ordered CuIn0.5Ga0.5Se2 (#82), sheared by +3% between the [001] and [100] axes | LDA | energy relative to the unstrained cell: 2.370 meV/atom | shear stress: 1.147 GPa
CdPbSSe (#160), biaxially strained by +1.5% in the (11-20) plane, cell otherwise fixed | PBEsol | mean distance to the nearest neighbour: 2.833 Å | shortest distance from Pb to its first shell of neighbours: 2.991 Å | longest distance from Pb to its first shell of neighbours: 3.035 Å
perovskite SrTaNO2 (#140), biaxially strained by +4.5% in the (100) plane, cell otherwise fixed | PBEsol | calculated band gap: 0.8 eV; vs experiment: unstrained SrTaNO2 (perovskite, I4/mcm): optical gap = 2.1 eV (powder, 298 K, diffuse reflectance onset)
ferroelectric lithium niobate (#161), +3% isotropic strain within the (0001) plane | GW (G₀W₀@PBE) | calculated band gap: 4.9 eV; vs experiment: unstrained LiNbO3 (R3c): optical gap = 3.8 eV (single crystal, approximate, absorption edge at 330 nm)
NiCuIn3 (P3m1), -1% uniaxial strain along [1-100] | PBEsol | mean transverse strain: 0.317 %
silver antimony sulfide (#47) | PBE (remark: doubtful: it includes the strain energy of another functional's geometry) | energy of formation: 0.0 eV/atom; vs experiment: AgSbS2 (phase not stated): formation enthalpy = -103 kJ/mol (298 K, EMF)
beta-lithium orthovanadate | PBEsol | static permittivity: 7; vs experiment: static permittivity = 6.65 (powder, microwave dielectric measurement)
Co2PtSi6 (#164), at the lattice parameters of Co2NiSi6 | LDA | density of states within about 0.2 eV of the Fermi level: 0.222 states/eV per atom
ordered Ba0.5Sr0.5ZrO3 (#25), uniaxially strained by -1.5% along [001] | LDA | calculated smallest direct gap: 3.379 eV
WMoRu2Co4 (Amm2) | PBEsol | longest distance from Co to its first shell of neighbours: 2.675 Å
Pd2AgAu (#225) | LDA (remark: doubtful) | density of states within about 0.2 eV of the Fermi level: 0.559 states/eV per atom | mean Fermi velocity: 3.569 10⁵ m/s
wurtzite cadmium selenide, -0.8% isotropic strain within the (11-20) plane | bond-order (force field) (remark: without LO-TO splitting) | top optical phonon: 231 cm-1